Lattice constant a: theory against experiment

Au4Al (P213): calculated: r2SCAN meta-GGA 6.977 Å | experiment: 6.92 Å (β', cP20); 6.923 Å (diffraction)
half-Heusler LiMgP (F-43m): calculated: r2SCAN meta-GGA 5.977 Å; DFT (PBEsol) 5.968 Å | experiment: 6.02 Å (antifluorite type)
YPtAs (P63/mmc): calculated: r2SCAN meta-GGA 4.266 Å | experiment: 4.25 Å (AlB2-derivative)
FeO (R-3m): calculated: DFT (PBEsol) 2.799 Å | experiment: 4.31 Å (NaCl type, rhombohedrally distorted); 3.035 Å (12 K, diffraction)